1. diruthenium phosphide (Fm$\bar{3}$m, no. 225): r²SCAN volume per atom 14.0 Å3/atom; vs expt.: Ru2P (Pnma): volume 13.09 Å³/atom (diffraction)
2. In$_{2}$Sc$_{3}$N$_{5}$ (C2/m, no. 12), lead atom occupying a scandium lattice site (site 1 of 2), 1 out of 9: PBEsol (remark: doubtful: the moment doesn't fit the electron count, so bands are partly filled on this k-mesh) net spin magnetisation per cell 0.504 Bohr magnetons, largest local magnetic moment (spin contribution) 0.101 Bohr magnetons
3. NiPdGe$_{2}$ (Pmn2$_{1}$, no. 31): r²SCAN DOS within ~0.2 eV of E$_{F}$ 0.304 states/eV per atom
4. LaSO (Cmce), (110) surface, 8.0 Å film: BLYP+D3(BJ) (remark: doubtful: it includes the strain energy of another functional's geometry) surface energy 1.50 J m-2
5. H$_{4}$SnN$_{2}$F$_{2}$ (C2/m, no. 12), neutral tin vacancy, 36-site supercell: rev-vdW-DF2 net spin magnetisation per cell 4.001 Bohr magnetons, largest local magnetic moment (spin contribution) 0.569 Bohr magnetons
6. tetrataenite (FeNi): PET-OMat-S (machine-learned potential) ΔE$_{f}$ -0.06 eV atom⁻¹
7. CoNi3Si8 (Cmmm), neutral Ni vacancy (site 1 of 2), 24-atom cell, from the pure elements: PBE ΔE$_{f}$ 2.43 eV
8. Li18Si7Ge (P3m1): PW91 DOS within ~0.4 eV of E$_{F}$ 0.202 states/eV per atom, ΔE$_{mix}$ vs. P63/mmc Li$_{9}$Ge$_{4}$ and P63/mmc Li$_{9}$Si$_{4}$ 1.602 meV per atom
9. AlIn$_{3}$P$_{2}$As$_{2}$ (Cm, no. 8), (0 1 0) surface, slab thickness = 10.4 Å: PBEsol surface energy 0.66 J m-2
10. B1 magnesium monosulfide, (0 0 1) surface, slab thickness = 15.5 Å: r²SCAN IP 5.72 eV
11. tetragonal barium tin tetrafluoride, atomically thin sheet, thickness 1 layer: PBE+D3(BJ) IP 5.56 eV
12. InBP$_{2}$ (R3m, no. 160), (11$\bar{2}$0) surface, slab thickness = 5.5 Å: PBEsol (remark: doubtful: the gap is so narrow that the bands may be crossed or inverted) calculated direct gap E$_{g}$,dir 0.326 eV